{"formula": "Ca₄Au₄Sb₃As", "sg": "Imm2", "xc": "r2SCAN", "D_calc [g/cm3]": 7.738, "average nearest-neighbor distance ⟨d_NN⟩ [Å]": 2.828, "lattice parameter a [Å]": 4.592, "b [Å]": 16.30, "length of lattice vector c [Å]": 7.964, "average of the 3 shortest interatomic distances from the Sb site [Å]": 2.675}
{"formula": "CdSnAs₂", "sg": "P4̄m2", "measured": "CdSnAs2 (chalcopyrite, I-42d): band gap 0.26 eV (0 K)", "xc": "HSE06", "calculated bandgap energy [eV]": 0.00}
{"formula": "C2MgN2S2", "sg": "P21/c", "xc": "r2SCAN", "remark": "doubtful: it includes the strain energy of another functional's geometry", "enthalpy of formation [eV per atom]": -0.26}
{"formula": "CsKOsO₄", "sg": "I4̄", "xc": "HSE06", "calculated lowest direct band-gap energy E_dir [eV]": 2.918}
{"formula": "Cd₆MgSe₃Te₄", "sg": "R3m", "xc": "HSE06", "calculated bandgap energy [eV]": 1.09}
{"formula": "cubic LaH₂", "case": "ε_biax = +3% in the (110) plane, all other strains zero", "measured": "unstrained LaH2 (Fm-3m): resistivity 30 μΩ cm (295 K)", "xc": "r2SCAN", "electrical resistivity at 300 K [μΩ·cm]": 26.0}
{"formula": "PtZnF₄", "sg": "I4̄", "xc": "PBEsol", "average electron effective mass [m_0]": 1.88}
{"formula": "La6GaFeO2", "sg": "Fm-3m", "xc": "SevenNet-l3i5 (machine-learned potential)", "remark": "not the ground state; doubtful: the cell and its end members may not have kept one structure", "ΔE_mix vs. Pm3̄m La₃GaO and Pm3̄m La₃FeO [meV/atom]": -3.116}
{"formula": "GaAl₂As₃", "sg": "P3m1", "case": "-1% (101̄0) biaxial strain", "xc": "r2SCAN", "strain energy E_s [meV/atom]": 2.411, "half-trace of the in-plane stress tensor (compression negative) [GPa]": -1.623}
{"formula": "SrGaPO", "sg": "P3m1", "xc": "r2SCAN", "average electron effective mass [m_0]": 0.30}
{"formula": "rock-salt ZnO", "case": "uniaxial strain ε = -0.5% along [001]", "measured": "unstrained ZnO (P63mc): band gap 3.3 eV (298 K)", "xc": "TASK", "calculated bandgap energy [eV]": 2.37}
{"formula": "CsAsN₂", "sg": "Fd3̄m", "xc": "PET-OMat-S (machine-learned potential)", "remark": "without LO-TO splitting", "highest-frequency Γ mode without LO–TO splitting [cm-1]": 994}
{"formula": "BaFeSO", "sg": "P21/m", "xc": "r2SCAN+rVV10", "remark": "doubtful", "average electron effective mass [m_0]": 8.20}
{"formula": "TaVGa", "sg": "Imma", "case": "-1% (100) biaxial strain", "xc": "HSE06", "DOS within ~0.2 eV of E_F [states/eV per atom]": 0.480, "strain energy E_s [meV/atom]": 3.664, "half-trace of the in-plane stress tensor (compression negative) [GPa]": -4.034}
{"formula": "SnGe₂Si₂", "sg": "Imm2", "xc": "r2SCAN", "remark": "without LO-TO splitting", "highest-frequency Γ mode without LO–TO splitting [cm-1]": 452}
{"formula": "Al₂SSe₂", "sg": "Imm2", "xc": "HSE06", "calculated bandgap energy [eV]": 3.30}